Computed values

powellite (calcium molybdate); GGA-PBEsol; atomic volume 12.7 Å³ per atom [observed: volume = 12.99 Å³/atom (298 K, diffraction)]
ordered Cs0.25Rb0.25K0.5SrBi [I4mm, tetragonal]; HSE; hole conductivity effective mass (directional harmonic mean) 0.837 m0; enthalpy of mixing ΔH_mix from the P4mm end members RbKSr2Bi2 and CsKSr2Bi2 0.218 meV/atom
ordered Mg0.25Hg0.25Zn0.5Te [I-4, tetragonal], substitutional Li on the Zn site (Li(Zn)) (site 1 of 2), substituted fraction x = 1/8; PET-OMat-S+D3(BJ) (machine-learned potential); ΔE_sub -0.56 eV
Hg3SnS4 [I-42m, tetragonal]; optB88-vdW (remark: doubtful: it includes the strain energy of another functional's geometry); formation energy -0.40 eV/atom
Al2NbSr3O9 [P-3m1, trigonal]; GGA-PBEsol; formation energy -2.97 eV/atom
Zn4LaMg8 [C2/m, monoclinic]; vdW-DF; electronic DOS in a window of about ±0.4 eV centered on the Fermi energy 0.358 states/eV per atom
Pd6HfSc [P4/mmm, tetragonal], substitutional Au on the Pd site (Au(Pd)) (next to 4 Hf and 8 Pd), substituted fraction x = 1/24; r²SCAN; a 3.988 Å; c-axis length 7.940 Å; average nearest-neighbor distance at the 12-coordinate dopant site 2.826 Å; relative change in volume per atom 0.446 %
ordered Ga0.5Al0.5P(11-20) slab [R-3m, rhombohedral], film 7.7 angstroms in thickness; r²SCAN; surface energy per unit area 1.00 J/m2
Sn2Al3RhLa3 [P-62m, hexagonal]; r²SCAN; atomic volume 24.8 Å³ per atom
Cu2YSi2 [I4/mmm, tetragonal]; GGA-PBEsol; formation energy -0.67 eV/atom
pentatungsten trisilicide [C2/c, monoclinic], substitutional In on the W site (In(W)) (6-fold site), substituted fraction x = 1/20; r²SCAN; ΔE_sub 3.10 eV
Cu3Au [Pmmm, orthorhombic], substitutional Li on the Au site (Li(Au)), substituted fraction x = 1/8; r²SCAN; a 2.689 Å; unit-cell parameter b 3.561 Å; c-axis length 5.395 Å; average nearest-neighbor distance at the 12-coordinate dopant site 2.651 Å; relative change in volume per atom -1.151 %
SnPb2STe2 [P3m1, trigonal], substitutional Bi on the Pb site (Bi(Pb)) (next to 6 Te), substituted fraction x = 1/8; r²SCAN; a 4.468 Å; c-axis length 10.82 Å; average nearest-neighbor distance at the 6-coordinate dopant site 3.200 Å; relative change in volume per atom 0.189 %
copper gallium telluride [P3m1, trigonal]; SCAN+rVV10 (remark: doubtful: the average over energy may be far from the value at the Fermi level itself, and can even change the other way); electronic DOS in a window of about ±0.4 eV centered on the Fermi energy 0.237 states/eV per atom
Pd6NbSc [P4/mmm, tetragonal], substitutional Ni on the Pd site (Ni(Pd)) (next to 4 Nb and 8 Pd), substituted fraction x = 1/24; r2SCAN+rVV10; electronic DOS in a window of about ±0.4 eV centered on the Fermi energy 0.428 states/eV per atom
Pd14AuBi [P4/mmm], neutral Au-on-Pd antisite (site 4 of 5), 32-atom cell; N12; electronic DOS in a window of about ±0.4 eV centered on the Fermi energy 1.345 states/eV per atom